Calculated properties

Task: estimate the r2SCAN meta-GGA result for trigonal Fe6CN (P312, #149).
Answer: maximum local magnetic moment 2.35 μB, magnetisation μ_0M 2.05 T, Fermi-level spin polarization magnitude 27 % and energy of the lowest non-ferromagnetic order relative to the ferromagnetic state 14 meV per magnetic atom

Q: What does r2SCAN meta-GGA give for tetragonal YbCoIn5 (P4/mmm, #123)?
A: The mean atomic volume is 22 Å³/atom.
Experimentally, it has a volume of 22.07 Å³/atom (diffraction).

Task: estimate the r2SCAN meta-GGA result for orthorhombic Li2PdO2 (Immm, #71).
Answer: calculated density 4.91 g/cm^3, formation energy with respect to competing phases -37 meV atom⁻¹ and cohesive energy (E_coh) 4.08 eV/atom
Measurements on Li2PdO2 (Immm) find a density of 4.85 g/cm³ (Li2CuO2 type, single crystal, X-ray density, single-crystal X-ray diffraction).

Q: What does r2SCAN meta-GGA give for NiAg7O2 (R-3m)?
A: The mean atomic volume is 15 Å³/atom.

Q: What does r2SCAN meta-GGA give for monoclinic CsVWO6 (P2_1/m, #11)?
A: The theoretical min. direct gap is 1.25 eV.

Q: What does r2SCAN meta-GGA give for Sb2O5 (Cc)?
A: The mean atomic volume is 16 Å³/atom.
In experiments on Sb2O5 (C2/c), the volume is 11.37 Å³/atom (diffraction).

Q: What does r2SCAN+rVV10 give for tetragonal Cs2ZnCo2Se4 (P4_2/nnm, #134)?
A: The magnetic moment per atom is 0.0 μB per atom.

Task: estimate the DFT (PBE) result for monoclinic Gd9O6N5 (P2/m, #10).
Answer: mean atomic volume 16 Å³/atom

Q: What does DFT (PBE) give for monoclinic Hf3Ta2V2O13 (C2/m, #12)?
A: The formation energy from the elements is -2.8 eV/atom.

Task: estimate the r2SCAN+U result for Fr4MnO4F (P21/m).
Answer: calculated density 5.89 g/cm^3 and formation energy with respect to competing phases 42 meV atom⁻¹

Q: What does r2SCAN meta-GGA give for Li2FeO3 (Fdd2)?
A: The theoretical band gap is 0.4 eV.

Task: estimate the a fit to the RPA's screening (on r2SCAN's bands) result for rhombohedral BaSrPI (R3m, #160).
Answer: inverse screening length 1.15 Å⁻¹

Task: estimate the r2SCAN+U result for triclinic Fe3TiO6 (P1, #1).
Answer: formation energy from the elements -2.1 eV/atom

Task: estimate the HSE06 hybrid DFT result for tetragonal Rb2HgF2 (P4/nmm, #129).
Answer: theoretical band gap 2.0 eV

Task: estimate the r2SCAN+rVV10 result for antifluorite Li2Te (Fm-3m, #225).
Answer: magnetic moment per atom 0.0 μB per atom

Task: estimate the HSE06 hybrid DFT result for rhombohedral Ca2Lu2O5 (R-3m, #166).
Answer: theoretical min. direct gap 5.71 eV

Task: estimate the r2SCAN meta-GGA result for monoclinic Si5O7Cl6 (C2, #5).
Answer: magnetic moment per atom 0.0 μB per atom

Q: What does HSE06, on r2SCAN+rVV10's cells give for orthorhombic Cs4SrCdSe4 (I222, #23)?
A: The rate of change of the HSE06 band gap with pressure is 161 meV per GPa and the HSE06 bandgap deformation potential dE_g/dlnV is -3.05 eV.

Q: What does an optimally tuned hybrid with spin-orbit coupling give for CsCuO (Cmcm)?
A: The theoretical band gap is 3.3 eV.

Task: estimate the r2SCAN meta-GGA result for natisite-type Na2TiGeO5.
Answer: modulus of rigidity (G) 48 GPa and Young's modulus 124 GPa

Q: What does r2SCAN meta-GGA give for triclinic Ca2Co3Fe2O10 (P1, #1)?
A: The formation energy from the elements is -1.9 eV/atom.

Task: estimate the DFT (PBE) result for rhombohedral Na3Cu3As2 (R-3m, #166).
Answer: magnetic moment per atom 0.0 μB per atom

Q: What does r2SCAN meta-GGA give for tetragonal Li2CoF6 (P4_2/mnm, #136)?
A: The maximum local magnetic moment is 0.80 μB, the magnetisation μ_0M is 0.00 T and the energy of the lowest non-ferromagnetic order relative to the ferromagnetic state is -2 meV per magnetic atom.

Q: What does r2SCAN meta-GGA give for Al2CrS4 (I-4)?
A: The theoretical min. direct gap is 0.73 eV.